Calculated properties

compound, symmetry, system, theory, calculated least direct gap [eV], experimental value
CsCuZrS3, Cmcm, -, SCAN, 0.87, band gap = 1.42 eV (diffuse reflectance)
KSb5S8, Pc, -, DFT-PBEsol, 1.34, optical gap = 1.82 eV (crystalline)
BaCu2GeS4, P3121, -, optB86b-vdW, 1.03, band gap = 2.47 eV (powder)
KBaB5O9, P21/c, on the r2SCAN structure, "G0W0 from r2SCAN, plus r2SCAN's shift by spin-orbit coupling", 8.24, -
β-SrCN2, R-3m, on the r2SCAN structure, DD-RSH-CAM with spin-orbit coupling, 6.98, -
NaSb, P21/c, on the r2SCAN+rVV10 structure, G0W0 from PBE, 1.08, "band gap = 0.8 eV (monoclinic, approximate)"
CsOH (cesium hydroxide), Cmc21, -, DFT-HSE06, 5.26, -
CsTa3O6(SeO3)2, P-3m1, -, revPBE, 2.62, -